DFT (r2SCAN) run on trigonal ZnCd2SSe2 (P3m1) finished: formation energy from the elements = -0.80 eV atom⁻¹
DFT (r2SCAN) run on hexagonal ZnSe (P6222) finished: mean atomic volume = 20.6 Å³/atom; vs measured: ZnSe (F-43m): volume 22.76 Å³/atom (diffraction)
DFT (PBEsol) run on tetragonal Na2RbCsSe2 (P4mm) finished: static relative permittivity = 9.1
DFT (LDA) run on hexagonal Sr3Na3AsSb2 (P-62m) finished: mean atomic volume = 28.5 Å³/atom
SG4 run on baddeleyite-type TaNO, ε_biax = +1.6% in the (010) plane, all other strains zero finished: computed energy gap = 1.95 eV; vs measured: unstrained TaNO (P21/c): band gap 2.5 eV (approximate value)
optB88-vdW run on trigonal ordered Ta0.5Nb0.5Mo2 (P-3m1) finished: mean atomic volume = 16.5 Å³/atom
HISS run on orthorhombic GaNi (Cmcm), using the NbGa cell parameters (remark: without LO-TO splitting) finished: highest Γ-point phonon frequency = 158 cm⁻¹
DFT (PBEsol) run on orthorhombic V2Mg3O8 (Cmce), under uniaxial strain of +2.4% in the [001] direction finished: mean atomic volume = 11.2 Å³/atom